Crystal, Space group, Case, lab value, Theory, Remark, Result
rhombohedral NiAl (nickel monoaluminide), "R-3m, no. 166", "neutral V_Al, +1.6% biaxial strain in the (0001) plane (cubic {111}), 32-atom supercell, Al-rich conditions", -, rev-vdW-DF2, doubtful: it includes the strain energy of another functional's geometry, defect formation enthalpy ΔH_f 2.1 eV
zinc-blende cadmium(II) sulfide(110) surface, "F-43m, no. 216", 8.4 Å thick film, -, PBE, -, mean distance to the closest neighbouring atom 2.508 Å; slab thickness between the outermost nuclei 6.633 Å; shortest nearest-neighbor distance 2.491 Å
PbZrBr6, P312, "sheet, 2 layers", -, LDA, -, CBM depth below vacuum 4.5 eV
tetragonal Ba2Ti2S5O, "I4/mmm, no. 139", -, -, MACE-MPA-0 (machine-learned potential), -, bulk modulus K 77 GPa
WC-type niobium mononitride(11-20) surface, -, 4.4 Å thick film, -, r2SCAN, doubtful: it includes the strain energy of another functional's geometry, specific surface energy 3.2 J/m²
monoclinic ordered Sn0.0625Si0.25Ge0.6875, "Pm, no. 6", -, -, GFN1-xTB (tight binding), -, energy relative to the composition-weighted average of Sn5Ge11 and Si5Ge11 in their Pm forms 8.935 meV atom⁻¹
orthorhombic Mg2ZnO3 (magnesium zinc oxide), "Immm, no. 71", -, -, MACE-MPA-0 (machine-learned potential), -, V/N 10 A^3/atom
trigonal ZrSn3S8 (zirconium tin sulfide), "P-3m1, no. 164", -, -, r²SCAN+D3(BJ), -, harmonic mean of the directional hole effective masses 0.622 mₑ
AlBNAs, P-6m2, -, -, PBE+D3(BJ), doubtful, average high-frequency dielectric constant 12.49; mean long-wavelength refractive index 3.534
tetragonal ordered Ge2.5Si0.5N4, "I-4, no. 82", "neutral N_i, cell size N_atoms = 28", -, PBE, -, maximum atomic displacement in the host lattice 0.456 Å
O3-sodium cobalt oxide(11-20) surface, "R-3m, no. 166", 8.8 Å thick film, -, PBE, -, ionization energy 3.2 eV
Ga3AsN2, I-4m2, -, -, PBE, -, "near-Fermi-level density of states (DOS, window half-width ≈ 0.4 eV) 0.084 states/eV per atom"
tetragonal Ru2Co3Si5 (ruthenium cobalt silicide), "P4/mmm, no. 123", "Ir_Co (14-fold site), on 1 of 12 sublattice sites", -, PBEsol, -, "near-Fermi-level density of states (DOS, window half-width ≈ 0.4 eV) 0.530 states/eV per atom"
tetragonal LaScNb2O8 (lanthanum scandium niobium oxide), "I-4, no. 82", -, -, PBEsol, doubtful, electron effective mass 4.28 mₑ
D023 HfAl3, I4/mmm, "Nb substituting for Hf, 12.5% Nb", -, r2SCAN, -, "near-Fermi-level density of states (DOS, window half-width ≈ 0.4 eV) 0.271 states/eV per atom"
trigonal intermetallic ReRu(10-10) surface, "P-3m1, no. 164", 7.1 Å thick film, -, PBE, -, mean distance to the closest neighbouring atom 2.639 Å; slab thickness between the outermost nuclei 5.346 Å; shortest nearest-neighbor distance 2.630 Å
monoclinic ordered Hf0.6Zr0.4S2, "C2/m, no. 12", "two-dimensional crystal, 1 monolayer", -, PBE+D3(BJ), -, CBM depth below vacuum 5.2 eV
monoclinic ordered Sn0.5Ge0.5Bi2Te4, "C2/m, no. 12", "two-dimensional crystal, 2-layer", -, vdW-DF-C09, -, CBM depth below vacuum 4.5 eV
rhombohedral ZnGe2SiTe2, "R3m, no. 160", "two-dimensional crystal, 2-layer", -, PBE+D3(BJ), doubtful, work function Φ 5.6 eV
hexagonal MnTe (manganese(II) telluride), "P63/mmc, no. 194", -, -, HSEsol, not the ground state, magnetization M 2.3 μ_B/atom
rhombohedral intermetallic CdAg, "R-3m, no. 166", -, CdAg (Pm-3m): volume 18.46 Å³/atom (diffraction), PET-MAD-S 1.6 (machine-learned potential), -, V/N 19 A^3/atom
NaLi2H3, P-3m1, -, -, MACE-MPA-0+D3(BJ) (machine-learned potential), -, formation energy from the elements -0.4 eV atom⁻¹
rhombohedral Zr3Te2S, "R32, no. 155", "neutral Zr_i, vs. pure elements, 24 atoms/cell", -, PET-OMat-S (machine-learned potential), -, defect formation enthalpy ΔH_f 3.5 eV
SnAl2GeO6, R3, -, -, SevenNet-0 (machine-learned potential), -, c44 48.77 GPa; maximum phonon frequency at Γ (simulation cell) 725.9 cm-1; Poisson's ratio (Hill) 0.320; polycrystalline longitudinal sound velocity 6.720 km/s; S-wave velocity of the polycrystalline material 3.457 km/s; elastic-constant Debye temperature T_D 526.5 K
In2Ga3P2As3, Cm, -, -, PBEsol, -, mean interatomic distance between gallium and its 4 nearest neighbouring atoms 2.426 Å; mean interatomic distance between indium and its 4 nearest neighbouring atoms 2.583 Å
cubic intermetallic CoAl3(111) surface, "Pm-3m, no. 221", 13.0 Å thick film, -, r2SCAN, -, "near-Fermi-level density of states (DOS, window half-width ≈ 0.2 eV) 0.407 states/eV per atom"
alpha-lithium metaaluminate(11-20) surface, -, 8.4 Å thick film, -, PBE, -, ionization energy 5.9 eV
wurtzite ZnTe, P63mc, "neutral Zn interstitial, 36-atom cell", "ZnTe (P63mc): band gap 2.3 eV (nanostructure, micro-photoluminescence of single nanowires at room temperature)", HSE06@PBE, -, calculated largest E_g near the Fermi energy 0.661 eV; calculated electronic gap between occupied and empty levels 0.661 eV
monoclinic ordered ReNi2Ga0.5Al0.5(100) surface, "C2/m, no. 12", 10.6 Å thick film, -, PBEsol, -, mean distance to the closest neighbouring atom 2.430 Å; slab thickness between the outermost nuclei 10.04 Å; shortest nearest-neighbor distance 2.351 Å
Sc2InN3, C2/m, "(100) surface, 4.8 Å film", -, PBE, doubtful: it includes the strain energy of another functional's geometry, specific surface energy 2.1 J/m²
HgSbSe2S, -, two-dimensional crystal, -, PW91, -, calculated band gap 0.8 eV
fluorite-type cobalt disilicide(111) surface, "Fm-3m, no. 225", 18.4 Å thick film, CoSi2 (Fm-3m): work function 4.62 eV (polycrystal), WC, -, work function Φ 5.1 eV